SrCaSi (No. 62), (001) surface plane, 4.5 Å thick
functional: PBEsol
surface energy: 0.54 J m⁻²

germanium (Ge), (001) surface plane, 13.0 Å thick hydrogen-passivated film
functional: HSE06
conduction band minimum below the vacuum level: 3.59 eV

α-tin monoxide (No. 129), freestanding sheet, 2L
functional: rev-vdW-DF2
conduction band minimum below the vacuum level: 3.55 eV
measured: SnO (P4/nmm): electron affinity 3.8 eV (printed film about 4 nm thick, UPS)

phenacite-type germanium nitride
functional: HSE06@PBE
computed largest energy gap near the Fermi level: 3.882 eV
computed electronic gap between occupied and empty levels: 3.882 eV

ScAl (No. 166), point defect Sc_{Al}⁰, biaxially strained by +4.5% in the (111) plane, cell of 32 atoms
functional: PBEsol
density of electronic states g(E) within roughly 0.4 eV on either side of the Fermi level: 0.711 states/eV per atom

InAlGa2S6 (No. 8), (010) surface plane, 3.7 Å thick
functional: PET-OMAD-S (machine-learned potential)
surface energy: 0.42 J m⁻²

Cs2Hg2Sb2Se3S3 (No. 8)
functional: LDA
me*: 0.21 m_0

phosphorus (P) (No. 64), point defect S_{P}, on 1 of 24 sublattice sites
functional: PBE+D3(BJ)
density of electronic states g(E) within roughly 0.4 eV on either side of the Fermi level: 0.161 states/eV per atom

Nb2S3Se (P3m1), neutral S vacancy (site 2 of 3), 24-atom cell
functional: PBE+D3(BJ)
remark: doubtful
density of electronic states g(E) within roughly 0.4 eV on either side of the Fermi level: 0.574 states/eV per atom

calcite-type GaBO3 (R-3c), Si substituting for B, 1 in 8
functional: PBEsol
ΔE_sub: 2.56 eV

2H-LaBr2 (P63/mmc), Sr substituting for La, 1 in 8
functional: optB88-vdW
remark: doubtful: it includes the strain energy of another functional's geometry
ΔE_sub: -0.69 eV

Cd6Se5S (No. 157)
functional: PBEsol
Debye temperature from elastic wave velocities: 184.9 K

CaZnBiF (No. 129), (100) surface plane, 4.2 Å thick
functional: r²SCAN+SOC
remark: doubtful: it includes the strain energy of another functional's geometry
surface energy: 0.38 J m⁻²

GeBi4Te7 (P-3m1), neutral Te-on-Bi antisite (site 1 of 2), 36-atom cell, from the pure elements
functional: rVV10
defect formation enthalpy ΔHf: 1.27 eV

molybdenum (Mo)
functional: LDA
mean atomic volume: 15.0 Å³/atom
measured: volume 15.58 Å³/atom (diffraction)

RuNiAgAl2 (No. 107), point defect In_{Ag}, on 1 of 5 sublattice sites
functional: PBE
density of electronic states g(E) within roughly 0.4 eV on either side of the Fermi level: 0.364 states/eV per atom